With r2SCAN+rVV10, we obtain for LaAgGeTe3 (space group P21/m) a V/N of 29.3 Å³ per atom.

Calculations on Cu5O(PO4)3 (space group P21/m) with r²SCAN yield a V/N of 11.6 Å³ per atom.

With r2SCAN+rVV10, we obtain for Cs2IrO2Cl4 (space group I4/mmm) a V/N of 27.0 Å³ per atom.

Calculations on BaSrPd2In4 (space group Amm2) with r²SCAN yield a V/N of 26.0 Å³ per atom.

Calculations on Li2CuHgF6 (space group P21/c) with r²SCAN yield a V/N of 11.5 Å³ per atom.

As measured, Na2Cu2Si4O11·2H2O (P-1) has a volume of 10.85 Å³/atom (293 K, diffraction). With r2SCAN+U, we obtain for Na2Cu2Si4O11·2H2O (space group P-1) a V/N of 10.8 Å³ per atom.

Calculations on LaCuGa (space group Pnma) with r²SCAN yield a V/N of 20.9 Å³ per atom.

Calculations on Y5In3 (space group I4/mcm) with r²SCAN yield a V/N of 28.6 Å³ per atom.

With r²SCAN, we obtain for PdCrO4 (space group I41md) a V/N of 10.0 Å³ per atom.

With r2SCAN+rVV10, we obtain for CsCd4Sb3 (space group P4/mmm) a V/N of 31.7 Å³ per atom.

Calculations on Ba12Pd5Pt (space group C2/m) with r2SCAN+rVV10 yield a V/N of 44.8 Å³ per atom.

With r2SCAN+rVV10, we obtain for Cs4HoY3Se8 (space group R-3m) a V/N of 31.8 Å³ per atom.

With r²SCAN, we obtain for Mn2Ir5SiB2 (space group P4/mbm) a V/N of 12.5 Å³ per atom.

Calculations on CsCoMo2O8 (space group C2/m) with r2SCAN+U yield a V/N of 17.5 Å³ per atom.

With r2SCAN+U, we obtain for Tl2Cu3CrF12 (space group C2/m) a V/N of 15.2 Å³ per atom.

With r²SCAN, we obtain for Co2Ta9Se6 (space group P-62m) a V/N of 19.0 Å³ per atom.

When BaBiSe3 (P212121) is measured, the volume is 30.14 Å³/atom (diffraction). With r2SCAN+rVV10, we obtain for BaBiSe3 (space group C2/m) a V/N of 33.6 Å³ per atom.

Calculations on Er2MnC4 (space group P-1) with r²SCAN yield a V/N of 12.8 Å³ per atom.

Calculations on Mn2Ru (space group Cmcm) with r²SCAN yield a V/N of 13.8 Å³ per atom.

With r²SCAN, we obtain for La4ScIn3 (space group I4/mmm) a V/N of 30.4 Å³ per atom.

With r2SCAN+rVV10, we obtain for AcHI2 (space group R3m) a V/N of 32.6 Å³ per atom.

Calculations on Na4Ra3P4 (space group Immm) with r2SCAN+rVV10 yield a V/N of 27.1 Å³ per atom.

With r²SCAN, we obtain for TiMo (space group Cmmm) a V/N of 15.8 Å³ per atom.

With r²SCAN, we obtain for Mn2PdN (space group R-3m) a V/N of 12.2 Å³ per atom.

With r²SCAN, we obtain for Mg8Pd2Pt (space group C2/m) a V/N of 18.5 Å³ per atom.

With r2SCAN+U+rVV10, we obtain for CrN6H18I7 (space group C2/m) a V/N of 15.5 Å³ per atom.

With r²SCAN, we obtain for BaCr2S3 (space group Cmcm) a V/N of 22.7 Å³ per atom.

Calculations on YHf3Fe8 (space group R3m) with r²SCAN yield a V/N of 15.0 Å³ per atom.

Calculations on RuIr7 (space group Fm-3m) with r²SCAN yield a V/N of 14.1 Å³ per atom.

With r²SCAN, we obtain for La2Pd2Ge3 (space group Cmcm) a V/N of 21.2 Å³ per atom.

Calculations on Ru6ZnAl5 (space group Immm) with r²SCAN yield a V/N of 13.3 Å³ per atom.

With r²SCAN, we obtain for MgAg3Ga6 (space group Cmc21) a V/N of 18.1 Å³ per atom.